Q: What does r2SCAN+rVV10 and r2SCAN give for SnP2S6 [R3]?
A: The position of the strongest Raman peak is 262 cm^-1, the area percentage of the strongest Raman peak is 63, the scattering efficiency of the strongest Raman line is 5300 ×10⁻⁹ per cm per sr, the total Raman scattering efficiency S is 8300 ×10⁻⁹ per cm per sr and the average high-frequency dielectric constant ε∞ is 6.22.
As measured, it has an electronic permittivity of 6.645 (single crystal, in the basal plane, constant term A).

Task: estimate the r²SCAN result for half-Heusler ErNiSb [F-43m].
Answer: position of the strongest Raman peak 180 cm^-1, area percentage of the strongest Raman peak 85, scattering efficiency of the strongest Raman line 9600 ×10⁻⁹ per cm per sr, total Raman scattering efficiency S 11000 ×10⁻⁹ per cm per sr and average high-frequency dielectric constant ε∞ 16.60

Q: What does r²SCAN give for orthorhombic perovskite strontium zirconate [Pnma]?
A: The position of the strongest Raman peak is 410 cm^-1, the area percentage of the strongest Raman peak is 15, the scattering efficiency of the strongest Raman line is 28 ×10⁻⁹ per cm per sr, the total Raman scattering efficiency S is 190 ×10⁻⁹ per cm per sr and the average high-frequency dielectric constant ε∞ is 4.25.

Q: What does r2SCAN+rVV10 and r2SCAN give for ZrSeS [P3m1]?
A: The position of the strongest Raman peak is 234 cm^-1, the area percentage of the strongest Raman peak is 79, the scattering efficiency of the strongest Raman line is 9200 ×10⁻⁹ per cm per sr, the total Raman scattering efficiency S is 12000 ×10⁻⁹ per cm per sr and the average high-frequency dielectric constant ε∞ is 9.52.

Task: estimate the r²SCAN result for Y2P4O13 [C2221].
Answer: position of the strongest Raman peak 1182 cm^-1, area percentage of the strongest Raman peak 18, scattering efficiency of the strongest Raman line 33 ×10⁻⁹ per cm per sr, total Raman scattering efficiency S 180 ×10⁻⁹ per cm per sr and average high-frequency dielectric constant ε∞ 2.62

Task: estimate the r²SCAN result for ZnGaON [Pmc21].
Answer: position of the strongest Raman peak 637 cm^-1, area percentage of the strongest Raman peak 35, scattering efficiency of the strongest Raman line 120 ×10⁻⁹ per cm per sr, total Raman scattering efficiency S 340 ×10⁻⁹ per cm per sr and average high-frequency dielectric constant ε∞ 4.93

Task: estimate the r²SCAN result for K3Cu3P2 [R-3m].
Answer: position of the strongest Raman peak 331 cm^-1, area percentage of the strongest Raman peak 84, scattering efficiency of the strongest Raman line 1000 ×10⁻⁹ per cm per sr, total Raman scattering efficiency S 1200 ×10⁻⁹ per cm per sr and average high-frequency dielectric constant ε∞ 6.74

Q: What does r²SCAN give for CaAu2F8 [I422]?
A: The position of the strongest Raman peak is 578 cm^-1, the area percentage of the strongest Raman peak is 46, the scattering efficiency of the strongest Raman line is 230 ×10⁻⁹ per cm per sr, the total Raman scattering efficiency S is 500 ×10⁻⁹ per cm per sr and the average high-frequency dielectric constant ε∞ is 2.55.

Q: What does r²SCAN give for PdGe2 [Fm-3m]?
A: The position of the strongest Raman peak is 155 cm^-1.

Q: What does r²SCAN give for ZnHgS2 [Pmn21]?
A: The position of the strongest Raman peak is 61 cm^-1, the area percentage of the strongest Raman peak is 25, the scattering efficiency of the strongest Raman line is 620 ×10⁻⁹ per cm per sr, the total Raman scattering efficiency S is 2500 ×10⁻⁹ per cm per sr and the average high-frequency dielectric constant ε∞ is 6.89.

Task: estimate the r2SCAN+rVV10 and r2SCAN result for CuBaAsS4 [I-4].
Answer: position of the strongest Raman peak 358 cm^-1, area percentage of the strongest Raman peak 50, scattering efficiency of the strongest Raman line 19000 ×10⁻⁹ per cm per sr, total Raman scattering efficiency S 38000 ×10⁻⁹ per cm per sr and average high-frequency dielectric constant ε∞ 6.37

Q: What does r²SCAN give for ZnF2 [Pbcn]?
A: The position of the strongest Raman peak is 239 cm^-1, the area percentage of the strongest Raman peak is 26, the scattering efficiency of the strongest Raman line is 5.0 ×10⁻⁹ per cm per sr, the total Raman scattering efficiency S is 19 ×10⁻⁹ per cm per sr and the average high-frequency dielectric constant ε∞ is 2.44.

Task: estimate the r²SCAN result for tellurium dioxide [Fdd2].
Answer: position of the strongest Raman peak 452 cm^-1, area percentage of the strongest Raman peak 31, scattering efficiency of the strongest Raman line 330 ×10⁻⁹ per cm per sr, total Raman scattering efficiency S 1100 ×10⁻⁹ per cm per sr and average high-frequency dielectric constant ε∞ 4.40
In experiments on TeO2 (alpha, tetragonal paratellurite, P41212), the electronic permittivity is 5.38 (single crystal, along c, 300 K, FT-IR reflectance).

Task: estimate the r²SCAN result for Ti2Zn2SrO7 [Imm2].
Answer: position of the strongest Raman peak 712 cm^-1, area percentage of the strongest Raman peak 10, scattering efficiency of the strongest Raman line 95 ×10⁻⁹ per cm per sr, total Raman scattering efficiency S 950 ×10⁻⁹ per cm per sr and average high-frequency dielectric constant ε∞ 4.49

Q: What does r2SCAN+rVV10 and r2SCAN give for ZnBaOTe [P63mc]?
A: The position of the strongest Raman peak is 284 cm^-1, the area percentage of the strongest Raman peak is 45, the scattering efficiency of the strongest Raman line is 360 ×10⁻⁹ per cm per sr, the total Raman scattering efficiency S is 800 ×10⁻⁹ per cm per sr and the average high-frequency dielectric constant ε∞ is 5.72.

Task: estimate the r²SCAN result for YAsO3 [R3m].
Answer: position of the strongest Raman peak 746 cm^-1, area percentage of the strongest Raman peak 30, scattering efficiency of the strongest Raman line 85 ×10⁻⁹ per cm per sr, total Raman scattering efficiency S 290 ×10⁻⁹ per cm per sr and average high-frequency dielectric constant ε∞ 3.23

Q: What does r²SCAN give for CuBi2KS4 [Cmc21]?
A: The position of the strongest Raman peak is 52 cm^-1, the area percentage of the strongest Raman peak is 23, the scattering efficiency of the strongest Raman line is 18000 ×10⁻⁹ per cm per sr, the total Raman scattering efficiency S is 78000 ×10⁻⁹ per cm per sr and the average high-frequency dielectric constant ε∞ is 9.91.

Q: What does r2SCAN+rVV10 and r2SCAN give for Tl3SbS3 [R3m]?
A: The position of the strongest Raman peak is 322 cm^-1, the area percentage of the strongest Raman peak is 37, the scattering efficiency of the strongest Raman line is 5500 ×10⁻⁹ per cm per sr, the total Raman scattering efficiency S is 15000 ×10⁻⁹ per cm per sr and the average high-frequency dielectric constant ε∞ is 9.09.

Q: What does r2SCAN+rVV10 and r2SCAN give for TlLiHPO3 [C2]?
A: The position of the strongest Raman peak is 55 cm^-1, the area percentage of the strongest Raman peak is 18, the scattering efficiency of the strongest Raman line is 150 ×10⁻⁹ per cm per sr, the total Raman scattering efficiency S is 850 ×10⁻⁹ per cm per sr and the average high-frequency dielectric constant ε∞ is 3.36.

Q: What does r2SCAN+rVV10 and r2SCAN give for AgTlTeO3 [Iba2]?
A: The position of the strongest Raman peak is 727 cm^-1, the area percentage of the strongest Raman peak is 35, the scattering efficiency of the strongest Raman line is 1200 ×10⁻⁹ per cm per sr, the total Raman scattering efficiency S is 3400 ×10⁻⁹ per cm per sr and the average high-frequency dielectric constant ε∞ is 5.41.

Task: estimate the r²SCAN result for lithium borocarbide [P63/mmc].
Answer: position of the strongest Raman peak 1183 cm^-1, area percentage of the strongest Raman peak 99, scattering efficiency of the strongest Raman line 22000 ×10⁻⁹ per cm per sr, total Raman scattering efficiency S 22000 ×10⁻⁹ per cm per sr and average high-frequency dielectric constant ε∞ 10.11

Q: What does r2SCAN+rVV10 and r2SCAN give for MgCdSe2 [P-4m2]?
A: The position of the strongest Raman peak is 59 cm^-1, the area percentage of the strongest Raman peak is 88, the scattering efficiency of the strongest Raman line is 520 ×10⁻⁹ per cm per sr, the total Raman scattering efficiency S is 590 ×10⁻⁹ per cm per sr and the average high-frequency dielectric constant ε∞ is 5.18.

Q: What does r2SCAN+rVV10 and r2SCAN give for indium(III) telluride [Cc]?
A: The position of the strongest Raman peak is 105 cm^-1, the area percentage of the strongest Raman peak is 60, the scattering efficiency of the strongest Raman line is 25000 ×10⁻⁹ per cm per sr, the total Raman scattering efficiency S is 41000 ×10⁻⁹ per cm per sr and the average high-frequency dielectric constant ε∞ is 8.87.

Q: What does r²SCAN give for YVO4 [I41/amd]?
A: The position of the strongest Raman peak is 914 cm^-1, the area percentage of the strongest Raman peak is 31, the scattering efficiency of the strongest Raman line is 330 ×10⁻⁹ per cm per sr, the total Raman scattering efficiency S is 1100 ×10⁻⁹ per cm per sr and the average high-frequency dielectric constant ε∞ is 3.96.